Computed values

At the DFT-PBEsol level, BaCrNiAs2 [I-4m2] (+1.2% biaxial strain in the (100) plane) shows a volume of 20.1 Å³/atom.

At the HSE06+D3(BJ) level, TlGaSSe [No. 160] shows a calculated band gap of 0.77 eV.

At the r²SCAN+D4 level, BaLaS2F [P4/nmm] (+1% biaxial strain in the (100) plane) shows a volume of 26.2 Å³/atom.

At the DFT (r2SCAN) level, ScCo2In [Fm-3m] shows a volume of 14.6 Å³/atom.

At the DFT-PBEsol level, AlCoF₆ [R3̄] shows a bulk modulus of 33 GPa.

According to HISS, AgIn$_{2}$BiI$_{6}$ [No. 146] has a lowest optical phonon at the zone centre (negative if imaginary) of 23.36 cm⁻¹.

At the OFR2 level, Al$_{2}$PSb [No. 8] shows a volume of 24.4 Å³/atom.

At the hybrid DFT (HSE06) level, CuIn$_{2}$AsTe$_{2}$ [No. 119] shows a calculated smallest direct gap of 0.614 eV.

At the DFT-PBEsol level, Ba$_{4}$Bi$_{3}$SbO$_{10}$ [No. 1] shows a hole mass (harmonic mean over directions) of 1.644 m_e, a shear modulus (Hill average) of 24.35 GPa, a Young's modulus (Hill average) of 62.75 GPa, a highest zone-centre vibration of the computed cell of 622.7 cm⁻¹, an energy of mixing from Ba2Bi2O5 and Ba2Sb2O5 in the P21/c structure of -4.771 meV/atom and a Poisson's ratio (Hill average) of 0.289.

According to DFT (LDA), ZrNi$_{2}$P$_{2}$ [No. 139] (biaxially strained by +1% in the (100) plane) has a density of states within about 0.2 eV of the Fermi level of 0.415 states/eV per atom.

At the DFT-PBEsol level, Ti4Ga3Si5 [Cm] shows a formation energy of -0.57 eV/atom.

According to DFT-PBEsol, Zn$_{4}$Cu$_{4}$As$_{3}$P [No. 107] has a bulk modulus of 103 GPa.

At the DFT-PBEsol level, SrBi$_{2}$S$_{4}$ [No. 63] shows a lowest optical phonon at the zone centre (negative if imaginary) of -49.05 cm⁻¹.

According to r²SCAN+rVV10, HfPtTi$_{2}$S$_{8}$ [No. 156] has an electron effective mass of 0.91 m_e.

According to DFT (LDA), RbTaSI$_{2}$Cl$_{2}$ [No. 5] (remark: doubtful) has a hole mass (harmonic mean over directions) of 1.515 m_e.

At the hybrid DFT (HSE06) level, Cr$_{3}$B$_{4}$ [No. 71] (remark: without LO-TO splitting) shows a highest zone-center phonon of 942 cm-1.

At the SCAN level, K$_{2}$Ca$_{2}$I$_{5}$Br [No. 38] shows a calculated band gap of 4.10 eV.

According to DFT-PBEsol, IrPtGeSi [No. 31] has a formation energy of -0.62 eV/atom.

At the DFT-PBEsol level, ZrIn$_{2}$Ga [No. 139] (pressure: 1 GPa) shows a calculated band gap of 0.00 eV.

At the MACE-MPA-0+D3(BJ) (machine-learned potential) level, Cu$_{2}$ZnCl$_{4}$ [No. 121] shows a shear modulus (Hill average) of 10.10 GPa, a Young's modulus (Hill average) of 26.98 GPa, an elastic constant C11 of 33.50 GPa, an elastic constant C12 of 21.04 GPa, an elastic constant C13 of 25.61 GPa and an elastic constant C33 of 37.50 GPa.

According to hybrid DFT (HSE06), InGa$_{3}$S$_{4}$Te$_{2}$ [No. 8] has a calculated band gap of 2.82 eV.

At the DFT-PBEsol level, AgAl [Pm] shows an electron-phonon coupling constant λ of 0.339 and an electrons' mean free path at 300 K of 12.29 nm.

At the MS2 level, Ga$_{3}$Al$_{2}$BAs$_{6}$ [No. 156] shows a volume of 21.4 Å³/atom.

At the hybrid DFT (HSE06) level, Mg$_{4}$SnZnO$_{6}$ [No. 164] shows an onset of strong absorption (10 per μm) of 1.442 eV, a reflectance at 589 nm of 19.64 %, a refractive index at 589 nm of 1.458, an extinction coefficient at 589 nm of 1.102, a refractive index at 193 nm of 1.994 and an extinction coefficient at 193 nm of 0.574.

At the DFT-PBEsol level, Hf$_{3}$SnO$_{8}$ [No. 121] (biaxially strained by +1.2% in the (001) plane) (remark: without LO-TO splitting) shows a highest zone-center phonon of 682 cm-1.

According to hybrid DFT (HSE06), Mo$_{5}$Si [No. 65] has a formation energy of -0.04 eV/atom.

At the PET-OMAD-S (machine-learned potential) level, NbW$_{3}$ [No. 71] shows an elastic Debye temperature of 320.9 K.

According to DFT (r2SCAN), Ir2ZnSi [P4/mmm] has a volume of 13.3 Å³/atom.

According to DFT (r2SCAN), Ti$_{2}$Co [No. 139] (pressure: 4 GPa) has a volume of 14.1 Å³/atom. Measurements on Ti2Co (Fd-3m) at ambient pressure find a volume of 12.70 Å³/atom (diffraction).

At the MACE-MPA-0 (machine-learned potential) level, Ta$_{2}$P$_{3}$ [No. 187] (remark: without LO-TO splitting) shows a highest zone-center phonon of 396 cm-1.

At the r²SCAN+rVV10 level, Pb2Sn2HgS5 [Cm] (remark: doubtful) shows a hole mass (harmonic mean over directions) of 0.621 m_e.

At the DFT (r2SCAN) level, Co$_{2}$HfSi$_{2}$ [No. 139] (biaxially strained by -2% in the (110) plane) shows a lowest optical phonon at the zone centre (negative if imaginary) of 140.1 cm⁻¹.